YCu2Ga2 in P4/nmm
functional: LDA
calculated Eg: 0.00 eV

monoclinic Ca3Bi3As2PS3 in Cm, #8
functional: GGA-PBEsol
calculated Eg: 0.94 eV

rhombohedral Y2C3N6 in R-3c, #167, +3.6% (0001) biaxial strain, out-of-plane dimension fixed
functional: HSE
calculated Eg: 5.14 eV

trigonal MgTlO6Br in P-31c, #163
functional: GGA-PBEsol
calculated Eg: 0.00 eV

FeCoNi2B4 in Pm, +3% uniaxial strain along [100]
functional: GGA-PBEsol
calculated Eg: 0.00 eV

tetragonal ZrNbSi2Bi2 in P4mm, #99, +2.4% [001] uniaxial strain
functional: HSE
calculated Eg: 0.00 eV

Fe2NiB in Pnma, +4.5% shear strain between [001] and [100]
functional: GGA-PBEsol
calculated Eg: 0.00 eV

pyrite-type GeN2 in Pa-3
functional: r²SCAN
calculated Eg: 2.93 eV

C40 CrSi2 in P6_222, #180, +2% [11-20] uniaxial strain
functional: LDA
calculated Eg: 0.29 eV
measured: unstrained CrSi2 (hexagonal C40, P6222): band gap = 0.4 eV (quoted from earlier experiments)

tetragonal AgSc2AsSe2 in I-4m2, #119, cell parameters taken from AgIn2AsSe2
functional: WC
calculated Eg: 0.96 eV

orthorhombic Nb5Pb in Cmmm, #65, ε_biax = -0.5% in the (010) plane
functional: r2SCAN+SOC
calculated Eg: 0.00 eV

triclinic C20H17ClN2O4 in P1, #1
functional: LDA
calculated Eg: 3.11 eV

cubic Ni3In in Pm-3m, #221, shear strain of +3.6% between the [110] and [001] directions
functional: TPSS
calculated Eg: 0.00 eV
measured: unstrained Ni3In (P63/mmc): band gap = 0 eV (a metal, no gap)

trigonal CaCd2P2 in P-3m1, #164, +2% (0001) biaxial strain, out-of-plane dimension fixed
functional: PBE0@PBE
calculated Eg: 2.05 eV
measured: unstrained CaCd2P2 (P-3m1): band gap = 1.58 eV (powder, photoluminescence)

TaNi4Al5 in P4/mmm
functional: BLYP
calculated Eg: 0.00 eV

cubic BiTe in Fm-3m, #225, ε_biax = -1.5% in the (001) plane
functional: r2SCAN+D3(BJ)
calculated Eg: 0.00 eV

trigonal AgLi2AcBi2 in P-3m1, #164
functional: HSE12s
calculated Eg: 0.48 eV

cubic Ba2VMoO6 in Fm-3m, #225, at 10 GPa
functional: r²SCAN
calculated Eg: 0.00 eV

CsLiZrF6 in P312, -1.5% biaxial strain in the (0001) plane
functional: evGW0@r2SCAN
calculated Eg: 11.04 eV

CuHg2GaS4 in Ama2
functional: GGA-PBEsol
calculated Eg: 0.00 eV

Ba2AgTl4Al3 in P-4m2
functional: HSEsol
calculated Eg: 0.00 eV

orthorhombic Mg2OS in Pmmn, #59
functional: r²SCAN
calculated Eg: 3.93 eV

ilmenite NiTiO3 in R-3, R-3 order with 25% unlike pairs
functional: HSE
calculated Eg: 3.90 eV

NbN in Fm-3m
functional: HSE
calculated Eg: 0.00 eV
measured: band gap = 0 eV (δ, cubic, a metal, no gap)